Calculated properties

According to HSE, TlMgYCl6 in P312 has a cell volume per atom of 31.3 Å3/atom.
At the GGA-PBEsol level, Hf2GeN4 in I-42d (+2.4% uniaxial strain along [001]) shows a cell volume per atom of 12.7 Å3/atom.
At the r²SCAN level, PtZnAg2 in P-6m2 shows a cell volume per atom of 15.8 Å3/atom.
According to GGA-PBEsol, GeS2 in I-42d has a cell volume per atom of 23.5 Å3/atom. When it is measured, the volume is 22.88 Å³/atom (diffraction).
According to HISS, Cu3AsSe4 in I-42m has a cell volume per atom of 21.4 Å3/atom.
At the r²SCAN-L level, CaMg5As4 in P-3m1 (-1.5% biaxial strain in the (10-10) plane) shows a cell volume per atom of 21.5 Å3/atom.
According to r²SCAN, SrTiSb in I4/mmm (-0.5% biaxial strain in the (110) plane) has a cell volume per atom of 27.5 Å3/atom.
According to GGA-PBEsol, MgCd2S3 in I-4m2 has a cell volume per atom of 24.0 Å3/atom.
According to r²SCAN, VCrB2 in Amm2 (at 10 GPa) has a cell volume per atom of 8.3 Å3/atom.
At the optB88-vdW level, Cs2GeF2Cl4 in I4/mmm shows a cell volume per atom of 26.7 Å3/atom.
At the GGA-PBEsol level, TaSiGe in P4/nmm shows a cell volume per atom of 15.9 Å3/atom.
According to DFT-LDA, RuCd2 in P4/mmm has a cell volume per atom of 20.2 Å3/atom.